Simulation summary

1. ordered Ge₀.₂₅Si₀.₇₅O₂ (C2/m), [001] axis strained uniaxially by -1%: HSE06 hybrid DFT calculated energy gap 5.86 eV
2. Pt₃TiSi₃Ge (Pm), [010] axis strained uniaxially by -2%: DFT (PBEsol) density of electronic states g(E) within roughly 0.2 eV on either side of the Fermi level 0.563 states/eV per atom, strain energy 2.169 meV atom⁻¹, uniaxial stress (tension positive) -2.116 GPa
3. AlCuRbN₂ (P4̄m2), +0.5% equibiaxial strain in (001): DFT (PBE) magnetization M 0.12 μB per atom
4. GeSc₂SeTe₃ (Imm2): DFT (PBE) average volume per atom 28.1 Å^3/atom
5. TiPbO₂Te (P4/mmm): DFT-LDA formation enthalpy -1.47 eV per atom
6. Al₂Ga₂InYN₆ (Cm): DFT (PBEsol) calculated minimum direct band gap 1.665 eV
7. ZnHg₂S₂Se (P3m1): DFT (PBE) (remark: without LO-TO splitting) top zone-centre optical mode 273 cm^-1
8. Sn₃Ag₁₂Sb (Pmm2), [100] axis strained uniaxially by -4.5%: MACE-MPA-0 (machine-learned potential) strain energy 6.778 meV atom⁻¹, uniaxial stress (tension positive) -2.513 GPa
9. MgScAlO4 (R3m), at 4 GPa: PET-OMAD-S (machine-learned potential) lowest zone-centre optic mode frequency (negative when imaginary) 138.7 cm^-1
10. WNbSSe₃ (P3m1): PBE+D3(BJ) formation enthalpy -0.79 eV per atom
11. InSc₂N₃ (P3̄m1): DFT (PBEsol) average volume per atom 11.6 Å^3/atom
12. Ga₃Al₂P₃Bi₂ (R3m): MACE-MPA-0 (machine-learned potential) C44 20.47 GPa
13. WRb₂Br₆ (Fm3̄m): rev-vdW-DF2 calculated energy gap 0.00 eV
14. AlGaInP₃ (P3m1), -3% equibiaxial strain in (0001): GFN1-xTB (tight binding) average volume per atom 22.3 Å^3/atom
15. Ga₂In₃P₂As₃ (R3m): MACE-MPA-0 (machine-learned potential) average volume per atom 26.1 Å^3/atom
16. Ta3Ni3Ge2Si (P-6): LDA (VWN) DOS at EF 0.879 states/eV per atom
17. Al₂InSb₃ (P1): DFT (PBE) (remark: doubtful: it relaxed to a cell whose proportions differ from the given one's by over 8%) reciprocal of the direction-averaged inverse hole effective mass 0.092 mₑ
18. Au₂Rb₅CsGe₈ (Pmm2), -1.6% equibiaxial strain in (001): PBE0@PBE (remark: doubtful: the step to a band edge, which was taken from another method's bands, may not hold here) calculated minimum direct band gap 2.099 eV
19. Zn₃Pb₃S₅Se (P3m1), using the Hg₃Zn₃S₅Se cell parameters: DFT-LDA average electron effective mass 0.48 mₑ
20. rocksalt titanium(III) nitride (Fm3̄m), -0.75% equibiaxial strain in (110): r2SCAN meta-GGA density of electronic states g(E) within roughly 0.2 eV on either side of the Fermi level 0.399 states/eV per atom, Fermi-surface average of vF 7.475 10⁵ m/s
21. rutile tin(IV) oxide: PET-OMAD-S+D3(BJ) (machine-learned potential) average volume per atom 12.0 Å^3/atom; vs measured: volume = 11.91 Å³/atom (diffraction)
22. Zn₂CdSe₃ (P3m1), [112̄0] axis strained uniaxially by +1%: DFT (PBE) reciprocal of the direction-averaged inverse hole effective mass 0.248 mₑ, strain energy 0.446 meV atom⁻¹, uniaxial stress (tension positive) 0.554 GPa
23. TiLaO₂Se (P4/mmm): r2SCAN meta-GGA average volume per atom 16.3 Å^3/atom
24. Ba3ZrSn2O9 (P-3m1): DFT (PBEsol) calculated minimum direct band gap 2.924 eV
25. ScMg (R3̄m): DFT (PBEsol) formation enthalpy 0.03 eV per atom
26. AuTe₂I (Pmma), [010] axis strained uniaxially by -0.8%: PBE+D3 (remark: doubtful) density of electronic states g(E) within roughly 0.2 eV on either side of the Fermi level 0.172 states/eV per atom
27. CoRuSi₂ (P4/mmm), at 6 gigapascals: PW91 average volume per atom 11.6 Å^3/atom
28. ordered Hf₀.₅Ti₀.₅N (P4/mmm), at 4 gigapascals: DFT (PBE) density of electronic states g(E) within roughly 0.2 eV on either side of the Fermi level 0.408 states/eV per atom, Fermi-surface average of vF 7.394 10⁵ m/s
29. V₂GeO₄F₂ (Pnma): vdW-DF-C09 (remark: doubtful: it includes the strain energy of another functional's geometry) formation enthalpy -2.37 eV per atom
30. ordered InP₀.₂₅As₀.₇₅ (I4̄2m): DFT (PBEsol) crystal density 5.428 g/cc, mean nearest-neighbour distance 2.583 Å, a-axis lattice constant 6.027 Å, unit-cell edge length c 24.09 Å
31. Fe5Co3B4 (Cm), -2.4% biaxial strain in the (010) plane, other dimensions held: DFT-LDA electron spin polarization in an energy window around EF -12.96 %, largest on-site spin moment 1.444 Bohr magnetons, strain energy 23.88 meV atom⁻¹, mean in-plane stress (negative in compression) -20.14 GPa
32. InCsSe₃ (P2₁/c): DFT (PBEsol) avg. NN distance at the Se site (2 neighbors) 2.538 Å